YScTa₂O₈ [P2] was studied in GLLB-SC (remark: doubtful), where its hole mass (harmonic mean over directions) equals 3.346 m_e. Within PBEsol, Ni4B3 [C2/c] (+1% biaxial strain in the (001) plane) is found to have a density of states within about 0.4 eV of the Fermi level of 0.422 states/eV per atom. Within LDA, FeCo₂Ni [C2/m] is found to have a net magnetic moment of 1.60 μB per atom. Within PW91, Na₄Cl₃Br [I4/mmm] is found to have a hole mass (harmonic mean over directions) of 1.786 m_e. Within GW (G0W0@PBE), zinc-blende CdS [F-43m] is found to have a computed smallest direct gap of 2.180 eV. In experiments on it, the band gap is 2.4 eV (zincblende, 300 K, direct). CuCdInO3 [P3m1] (at 20 GPa) was studied in r2SCAN, where its density of states within about 0.2 eV of the Fermi level equals 0.289 states/eV per atom. Within GFN1-xTB (tight binding), GeSi₅N₈ [Pm] (+2.4% uniaxial strain along [001]) is found to have a volume of 11.7 Å³ per atom. ZnBi₂O₆ [Pmn2₁] was studied in MACE-MPA-0 (machine-learned potential), where its volume equals 14.1 Å³ per atom. Within CHGNet 0.3.0 (machine-learned potential), FeVO₄ (iron vanadate) [Immm] is found to have a volume of 10.4 Å³ per atom. Experiment gives FeVO4 (Cmcm) a volume of 11.86 Å³/atom (diffraction). Within MACE-MPA-0 (machine-learned potential), BaSr₂Ta₃O₉ [Cmmm] is found to have a lowest optical phonon at the zone centre (negative if imaginary) of 60.92 cm⁻¹. Within PBE, B-phase vanadium dioxide (+4.5% shear strain between [010] and [100]) is found to have a net magnetic moment of 0.33 μB per atom. Ni [Fm-3m] was studied in r2SCAN, where its net magnetic moment equals 0.73 μB per atom. In experiments on it, the saturation moment per atom is 0.604 μB (fcc, 0 K). Ba₂BiNbO₆ [P4/mmm] was studied in MACE-MPA-0 (machine-learned potential) (remark: without LO-TO splitting), where its highest zone-center phonon frequency equals 672 cm⁻¹. WN₂ (tungsten dinitride) [P6₃/mmc] (+2.4% uniaxial strain along [0001]) was studied in PBE, where its lowest optical phonon at the zone centre (negative if imaginary) equals 121.6 cm⁻¹, its mean electronic relative permittivity equals 14.36 and its long-wavelength refractive index (mean over directions) equals 3.790. Within HSE03, YAl₄BN₆ [P3m1] is found to have a computed smallest direct gap of 3.493 eV. body-centered cubic titanium was studied in PBE (remark: doubtful: it includes the strain energy of another functional's geometry), where its energy relative to the hcp structure equals 111.8 meV/atom. Within LDA, orthorhombic BiNiO3 [Pnma] (+3% biaxial strain in the (001) plane) is found to have a lattice constant a of 5.591 Å, a lattice constant b of 7.674 Å, a lattice constant c of 5.097 Å, a density of 9.588 g/cm³, a mean distance to the nearest neighbour of 2.013 Å and a shortest distance from Bi to its first shell of neighbours of 2.291 Å. YInB₂N₄ [Cm] (at 10 GPa) was studied in HSE06@PBE, where its computed band gap equals 2.06 eV. NaCrO₂ (sodium chromite) [C2/m] was studied in SevenNet-0 (machine-learned potential), where its volume equals 10.8 Å³ per atom. ZrSn₃S₇Se [P3m1] was studied in PBE+D3(BJ), where its volume equals 22.8 Å³ per atom. TiVN₂ [Pmm2] (-1% biaxial strain in the (010) plane) was studied in r2SCAN, where its density of states within about 0.2 eV of the Fermi level equals 0.727 states/eV per atom, its mean Fermi velocity equals 2.268 10⁵ m/s, its energy relative to the unstrained cell equals 4.440 meV/atom and its mean in-plane stress, positive in tension equals -7.563 GPa. NbV₂Si₆ [C2/m] was studied in PET-MAD-S 1.6 (machine-learned potential), where its bulk modulus equals 167 GPa. Within PBEsol, hcp cobalt (-2% biaxial strain in the (0001) plane) is found to have a net magnetic moment of 1.54 μB per atom. Experimentally, unstrained Co (P63/mmc) has a saturation moment per atom of 1.751 μB. Within PBE, SnGeSi₄N₈ [Pm] is found to have a mean electron effective mass of 0.42 electron masses. InGa₃Se₂S₂ [P3m1] (+3% uniaxial strain along [1-100], other dimensions held) was studied in PBE0@PBE, where its computed band gap equals 2.08 eV. SnSi₁₁ [P4̄m2] (+3% biaxial strain in the (001) plane, other dimensions held) was studied in PET-OMat-S (machine-learned potential), where its energy relative to the unstrained cell equals 21.18 meV/atom and its mean in-plane stress, positive in tension equals 4.976 GPa. Within LDA, Pb₄Sn₃Se₇ [R3̄m] (-1% biaxial strain in the (0001) plane) is found to have a lattice constant a of 4.186 Å, a lattice constant c of 73.36 Å, a density of 7.776 g/cm³, a mean distance to the nearest neighbour of 2.967 Å, a shortest distance from Se to its first shell of neighbours of 2.942 Å and a longest distance from Se to its first shell of neighbours of 3.013 Å. Within HSE06, rocksalt lead telluride is found to have a computed band gap of 1.10 eV. In experiments on it, the band gap is 0.31 eV (cubic, 298 K). SrLuCuS₃ [Cmcm] (+1.5% biaxial strain in the (001) plane) was studied in PBE, where its energy relative to the unstrained cell equals 3.604 meV/atom and its mean in-plane stress, positive in tension equals 1.901 GPa. A 2D form of Ge₂SSe was studied in SevenNet-l3i5 (machine-learned potential), where its lowest optical phonon at the zone centre (negative if imaginary) equals 63.93 cm⁻¹. Within revPBE, Ni₂AuAg [P2/m] is found to have a volume of 15.0 Å³ per atom. LaAlO₃ (lanthanum aluminate) [Imma] (-3% biaxial strain in the (001) plane) was studied in PBE+D3, where its hole mass (harmonic mean over directions) equals 0.965 m_e.